Computed values

Y4SnSbS2 [P2/m] by WC → volume 24.6 Å³ per atom
CoCu2Ba2O2Se2 [I4/mmm] by SevenNet-l3i5 (machine-learned potential) → bulk modulus B0 62 GPa
NbW3Se8 [P-6m2] by r²SCAN-L → density of states within about 0.4 eV of the Fermi energy 0.239 states/eV per atom
InSb [Cmcm], +1% isotropic strain within the (010) plane by r²SCAN → distance from Sb to its farthest first-shell neighbor 4.123 Å, out-of-plane strain normal to (010) -0.565 %
Zr2Si [P4/nmm] by GGA-PBEsol → elastic stiffness c33 296.3 GPa, elastic stiffness c44 75.86 GPa, Hill-averaged Poisson ratio 0.278, polycrystalline longitudinal sound velocity 5.975 km s⁻¹, aggregate shear-wave velocity VS 3.313 km s⁻¹, ΘD (elastic) 411.9 K
Ta2Nb2SSe7 [P3m1] by rev-vdW-DF2 → density of states within about 0.4 eV of the Fermi energy 0.509 states/eV per atom
Cs2RbBiF6 [Fm-3m] by CAM-B3LYP → computed band gap 9.09 eV
SnGe2O6 [P-31m] by HSE06+BSE → refractive index at 589 nm including excitonic effects 2.084
WHfO5 [C2/m] by GGA-PBEsol → volume 14.0 Å³ per atom
Ga2PdPt3Y2 [P3m1] by PBEsol+DMFT → largest long-lived d-shell local moment in the paramagnetic state 0.015 μB, maximum instantaneous local moment of a d shell 0.734 μB, mass enhancement m*/m 1.002
triclinic CaGe2O5 by LC-ωPBE → computed band gap 10.34 eV
In6S7 [P2_1/m], +0.75% isotropic strain within the (001) plane by HSE → computed minimum direct energy gap 0.871 eV; vs observed: unstrained In6S7 (P21/m): band gap 0.93 eV (optical band-edge spectroscopy)
Mg6MnO8 [Fm-3m] by PET-OMat-S (machine-learned potential) → wavenumber of the lowest-lying optical phonon at the Brillouin zone centre (negative if imaginary) 200.2 1/cm
C10H4Br2N4S4 [P2_1/c] by HISS → electron effective mass m* 1.46 mₑ
Zr2Au4Cd3 [C2/m] by r²SCAN → mean distance between the Cd site and its first-shell neighbors 3.073 Å
Ca2SnBiO6 [R3] by HSE (remark: doubtful: it includes the strain energy of another functional's geometry) → enthalpy of formation -2.02 eV atom⁻¹
Ni2Mn [P2_1/m], under uniaxial strain of -3% in the [100] direction by r²SCAN (remark: doubtful: the cells may be in different spin or electronic states, so their differences needn't come from the stated change) → density of states within about 0.4 eV of the Fermi energy 1.076 states/eV per atom, largest local magnetic moment (spin contribution) 3.581 μB
C13H11Br2N2Sb [Cm], external pressure of 4 GPa by r²SCAN → low-frequency dielectric constant 5.6
Ba2C2Br [C2/c] by SevenNet-0 (machine-learned potential) (remark: doubtful: it relaxed to a cell whose proportions differ from the given one's by over 8%) → volume 30.0 Å³ per atom
Au2Cu2AgPd3 [R3m] by GGA-PBEsol → volume 14.7 Å³ per atom
TiHfYKO6 [F-43m], using the KLaHfTiO6 cell parameters by TASK (remark: doubtful) → orientationally averaged effective hole mass (harmonic average) 1.279 mₑ
RuHf3Pb4O12 [P4/mmm] by BEEF-vdW (remark: doubtful: it includes the strain energy of another functional's geometry) → enthalpy of formation -2.19 eV atom⁻¹
ordered HfSe0.5S0.5 [P-3m1] by MACE-MPA-0 (machine-learned potential) → modulus of rigidity (Hill average) 80.99 GPa, E_VRH 205.2 GPa, elastic stiffness c11 241.3 GPa, elastic stiffness c12 90.23 GPa, elastic stiffness c13 111.3 GPa, elastic stiffness c33 213.6 GPa
PtSn2S6 [C2/m], -0.5% isotropic strain within the (001) plane by PET-OMat-S+D3(BJ) (machine-learned potential) → volume 20.6 Å³ per atom
Pb3SnS4 [C2/c] by HSEsol (remark: doubtful: it includes the strain energy of another functional's geometry) → relative energy vs. the C2/m ordering with 42% heteroatomic pairs -0.217 meV per atom
HgZnRu2Sc8 [I4/mmm] by PET-OMat-S (machine-learned potential) (remark: without LO-TO splitting) → maximum zone-center phonon frequency (no LO-TO splitting) 273 1/cm
Au3FeC6N6 [P-31m] by r²SCAN (remark: doubtful: it includes the strain energy of another functional's geometry) → enthalpy of formation 0.45 eV atom⁻¹
Be8HfTa3 [Fmmm] by HISS → density of states within about 0.4 eV of the Fermi energy 0.249 states/eV per atom
Pt3Co [I4/mmm] by EAM (force field) (remark: without LO-TO splitting) → maximum zone-center phonon frequency (no LO-TO splitting) 206 1/cm
PdRb2S2 [Cmc2_1] by GGA-PBEsol → electron effective mass m* 0.75 mₑ
Al3B4Sb5As2 [Imm2] by r²SCAN → density of states within about 0.4 eV of the Fermi energy 0.057 states/eV per atom
Cs2MgSnTe4 [I-42m] by GGA-PBEsol → volume 37.9 Å³ per atom